Simulation summary

When CoMnNiPt in P4mm is calculated with DFT (PBE), the volume is 12.6 Å³ per atom.
When Ba<sub>2</sub>O<sub>6</sub>SnTi in Fm-3m (at 4 GPa) is calculated with PET-OMat-S (machine-learned potential), the volume is 13.5 Å³ per atom.
When RbLiMn3O6 in C2 is calculated with DFT (PBEsol), the volume is 12.2 Å³ per atom.
We ran PET-MAD-S 1.6 (machine-learned potential) on 51R-SiC in R3m and found that its volume is 10.4 Å³ per atom. In experiments on it, the volume is 10.34 Å³/atom (51-layer polytype, diffraction).
We ran SevenNet-l3i5 (machine-learned potential) on Na<sub>2</sub>SiO<sub>3</sub> (sodium metasilicate) in Cmc2<sub>1</sub> and found that its volume is 13.3 Å³ per atom. Measurements on it find a volume of 12.58 Å³/atom (diffraction).
When ZnIn2SnO6 in P-6m2 is calculated with MACE-MPA-0 (machine-learned potential), the volume is 13.2 Å³ per atom.
When AlAs<sub>3</sub>In<sub>2</sub> in I-4m2 is calculated with SCAN, the volume is 26.2 Å³ per atom.
We ran vdW-DF-C09 on LiMg<sub>2</sub>Zn in Fm-3m and found that its volume is 17.7 Å³ per atom.
We ran PET-OMAD-S (machine-learned potential) on AlIn<sub>4</sub>N<sub>5</sub> in R3m and found that its volume is 14.5 Å³ per atom.
We ran PET-OMAD-S (machine-learned potential) on Cd<sub>2</sub>STe in P4/mmm and found that its volume is 23.6 Å³ per atom.
When cubic perovskite BTO (-0.8% biaxial strain in the (001) plane) is calculated with DFT (r2SCAN), the volume is 12.6 Å³ per atom. Experimentally, unstrained BaTiO3 (Pm-3m) has a volume of 12.86 Å³/atom (diffraction).
We ran DFT (PBEsol) on MoGeSi in I4mm (+2% biaxial strain in the (001) plane) and found that its volume is 14.5 Å³ per atom.
When N<sub>3</sub>NbTaTi in Imm2 (+0.5% uniaxial strain along [010]) is calculated with DFT (PBEsol), the volume is 10.2 Å³ per atom.
We ran PET-OMAD-S (machine-learned potential) on InN<sub>3</sub>Sc<sub>2</sub> in P3m1 and found that its volume is 14.6 Å³ per atom.
We ran CHGNet 0.3.0 (machine-learned potential) on CrHfO<sub>2</sub> in P321 and found that its volume is 12.3 Å³ per atom.
When AsIMg<sub>2</sub> in R3m (at 2 GPa) is calculated with DFT (PBEsol), the volume is 29.1 Å³ per atom.
We ran DFT (r2SCAN) on alpha-quartz silicon dioxide in P3<sub>2</sub>21 (+1.2% biaxial strain in the (0001) plane) and found that its volume is 12.9 Å³ per atom. Experiment gives unstrained SiO2 (P3221) a volume of 12.56 Å³/atom (diffraction).
When O<sub>6</sub>RuSr<sub>2</sub>Ti in P4/mmm (at 3 GPa) is calculated with DFT (r2SCAN), the volume is 11.9 Å³ per atom.
We ran PET-OMat-S (machine-learned potential) on Ti3Ta5C4 in P3m1 (-1% biaxial strain in the (0001) plane) and found that its volume is 13.3 Å³ per atom.
When N<sub>3</sub>Sc<sub>2</sub>Y in P-3m1 (+1% uniaxial strain along [0001]) is calculated with DFT (PBE), the volume is 12.7 Å³ per atom.
We ran PET-MAD-S 1.6 (machine-learned potential) on Cd3Be3S5Se in P3m1 and found that its volume is 20.1 Å³ per atom.
When AlGa<sub>2</sub>P<sub>3</sub> in Cc (+1.5% uniaxial strain along [001]) is calculated with GFN1-xTB (tight binding), the volume is 22.3 Å³ per atom.
When pyrite-type AlHO<sub>2</sub> is calculated with DFT (PBEsol), the volume is 6.8 Å³ per atom. When AlHO2 (Pnma) is measured, the volume is 7.38 Å³/atom (diffraction).
We ran DFT (PBE) on CCrNbSi in P4/mmm and found that its volume is 13.0 Å³ per atom.
We ran DFT (LDA) on wurtzite cadmium sulphide (-1.2% biaxial strain in the (0001) plane) and found that its volume is 23.5 Å³ per atom. In experiments on unstrained CdS (P63mc), the volume is 25.12 Å³/atom (diffraction).
We ran GFN1-xTB (tight binding) on CuPt-ordered AsGa<sub>2</sub>P in R3m (-1.5% uniaxial strain along [0001]) and found that its volume is 23.0 Å³ per atom.
We ran DFT (r2SCAN) on antifluorite Li2Te in Fm-3m and found that its volume is 23.2 Å³ per atom. In experiments on it, the volume is 22.93 Å³/atom (diffraction).
We ran PBE+D3(BJ) on AlAs<sub>4</sub>B<sub>3</sub> in Pmm2 and found that its volume is 19.1 Å³ per atom.
When GaInSb<sub>2</sub> in P3m1 (-2% biaxial strain in the (10-10) plane) is calculated with DFT (LDA), the volume is 30.0 Å³ per atom.
When Al<sub>2</sub>B<sub>6</sub>Ru in R-3m is calculated with DFT (PBE), the volume is 8.6 Å³ per atom.
When GeSi in P6<sub>3</sub>/mmc is calculated with DFT (r2SCAN), the volume is 17.8 Å³ per atom.
When Ba<sub>2</sub>BiO<sub>6</sub>Ta in P4/mmm is calculated with SevenNet-l3i5 (machine-learned potential), the volume is 16.3 Å³ per atom.